First-principles data

Task: estimate the HSE06+BSE result for Be2BO3H (R-3c).
Answer: binding energy of the lowest direct exciton 1.413 eV, energy of the lowest bright exciton 6.359 eV and refractive index at 589 nm with excitons 1.667

Task: estimate the r²SCAN result for MgCu2SiS2Se2 (C2).
Answer: bulk modulus 74 GPa

Q: What does SevenNet-0 (machine-learned potential) give for MgVO3 (Cmcm)?
A: The shear modulus (Hill average) is 24.90 GPa, the Young's modulus (Hill average) is 69.01 GPa, the Poisson's ratio (Hill average) is 0.385, the longitudinal speed of sound in a polycrystal is 6.883 km/s, the transverse speed of sound in a polycrystal is 2.972 km/s and the elastic Debye temperature is 409.8 K.

Q: What does PET-OMat-S+D3(BJ) (machine-learned potential) give for Ba2SrCaS4 (P-1)?
A: The bulk modulus is 50 GPa.

Task: estimate the PBEsol result for Lu2GeSe (R-3m) (lattice fixed to that of Lu2SiSe).
Answer: bulk modulus 79 GPa

Q: What does HSE06 give for MgHfN2 (P3m1)?
A: The volume is 12.4 Å³/atom.

Q: What does LDA (VWN) give for Nb2MoRu4Ag (P4/mmm) (-2% (001) biaxial strain)?
A: The calculated band gap is 0.00 eV.

Q: What does r2SCAN+D3(BJ)-ATM give for C16H4Cl4N4 (P-1) (at 4 GPa) (remark: doubtful)?
A: The hole mass (harmonic mean over directions) is 1.912 m_e.

Q: What does HSE06 give for Co4FePtNi12 (P-1)?
A: The density of states within about 0.4 eV of the Fermi level is 0.264 states/eV per atom, the spin polarisation near the Fermi level is -20.76 % and the largest spin moment on one atom is 3.341 μB.

As measured, ZnAl2O4 (Fd-3m) has a volume of 9.46 Å³/atom (diffraction).
Task: estimate the PBEsol result for ZnAl2O4 spinel (Fd-3m).
Answer: volume 9.5 Å³/atom

Task: estimate the r2SCAN+rVV10 result for Pt3CuAl2 (P3m1).
Answer: density of states within about 0.2 eV of the Fermi level 0.405 states/eV per atom

Q: What does PET-MAD-S 1.6 (machine-learned potential) give for Pb2Sn4ZnCdTe8 (Fmmm)?
A: The shear modulus (Hill average) is 19.12 GPa, the Young's modulus (Hill average) is 49.30 GPa, the Poisson's ratio (Hill average) is 0.289, the longitudinal speed of sound in a polycrystal is 3.054 km/s, the transverse speed of sound in a polycrystal is 1.664 km/s and the elastic Debye temperature is 175.2 K.